First-principles data

Q: What does HISS give for copper-site manganese in stannite copper cadmium tin selenide (space group I-42m, no. 121) (1-in-10 replacement) (remark: doubtful: the moment doesn't fit the electron count, so bands are partly filled on this k-mesh)?
A: The calculated widest gap near the Fermi level is 1.042 eV, the calculated gap between filled and empty levels is 0.000 eV, the net spin moment of the cell is 4.75 μB and the largest spin moment on one atom is 4.584 μB.
In the lab, undoped Cu2CdSnSe4 (tetragonal, I-42m) shows a band gap of 0.96 eV.

Task: estimate the HISS result for Cl substituting for O (site 2 of 3) in CsTaP2O8 (space group C2/m) (1 in 24).
Answer: calculated widest gap near the Fermi level 5.082 eV, calculated gap between filled and empty levels 0.231 eV, net spin moment of the cell 1 μB and largest spin moment on one atom 0.241 μB

Q: What does DFT-PBEsol give for Mg substituting for Li in LiLuNiGe (space group F-43m) (1 in 8) (remark: doubtful)?
A: The calculated widest gap near the Fermi level is 0.321 eV.

Q: What does hybrid DFT (HSE06) give for monoclinic Ga3Al2NP4 (space group Cm, no. 8)?
A: The calculated widest gap near the Fermi level is 1.718 eV and the calculated gap between filled and empty levels is 1.718 eV.

Q: What does hybrid DFT (HSE06) give for Pd substituting for Li (site 1 of 3) in β-Li3TaO4 (space group C2/c) (1 in 12)?
A: The calculated widest gap near the Fermi level is 2.838 eV, the calculated gap between filled and empty levels is 2.838 eV, the net spin moment of the cell is 1 μB and the largest spin moment on one atom is 0.765 μB.
Experimentally, undoped Li3TaO4 (C2/c) has a smallest direct gap of 4.85 eV (diffuse reflectance).

Task: estimate the hybrid DFT (HSE06) result for arsenic-site tungsten (3-fold site) in monoclinic arsenic triselenide (As2Se3) (space group C2/m, no. 12) (1-in-12 replacement).
Answer: calculated widest gap near the Fermi level 0.508 eV, calculated gap between filled and empty levels 0.508 eV, net spin moment of the cell 3 μB and largest spin moment on one atom 1.793 μB
When undoped As2Se3 (amorphous) is measured, the optical gap is 1.8 eV (approximate).

Q: What does r²SCAN50 give for stishovite (silica)?
A: The calculated widest gap near the Fermi level is 12.51 eV and the calculated gap between filled and empty levels is 12.51 eV.
Experiment gives SiO2 (P42/mnm) an optical gap of 8.75 eV (single crystal, 290 K, optical absorption threshold).

Task: estimate the hybrid DFT (HSE06) result for calcium-site bismuth in monoclinic LiCaAlN2 (space group P2_1/c, no. 14) (1-in-8 replacement).
Answer: calculated widest gap near the Fermi level 1.616 eV, calculated gap between filled and empty levels 1.075 eV, net spin moment of the cell 1 μB and largest spin moment on one atom 0.119 μB

Q: What does r²SCANh give for stannite copper cadmium tin sulfide (space group I-42m, no. 121) (remark: doubtful)?
A: The calculated widest gap near the Fermi level is 0.908 eV.
Experiment gives it a band gap of 1.41 eV.

Q: What does DFT-PBEsol give for trigonal MgBe2N2 (space group P-3m1, no. 164)?
A: The calculated widest gap near the Fermi level is 4.021 eV and the calculated gap between filled and empty levels is 4.021 eV.

Q: What does r²SCANh give for oxygen-site sulfur (next to 4 Cd) in tetragonal ordered Mg0.2Cd0.8O (space group I-4, no. 82) (1-in-20 replacement)?
A: The calculated widest gap near the Fermi level is 1.378 eV and the calculated gap between filled and empty levels is 1.378 eV.

Q: What does hybrid DFT (HSE06) give for a neutral selenium-on-sulfur antisite in monoclinic ordered GeS0.25Se0.75 (space group Pc, no. 7) (32 atoms per supercell)?
A: The calculated widest gap near the Fermi level is 1.405 eV and the calculated gap between filled and empty levels is 1.405 eV.
In the lab, GeS0.25Se0.75 (alloy, Pnma) shows a band gap of 1.27 eV (nanostructure, diffuse reflectance).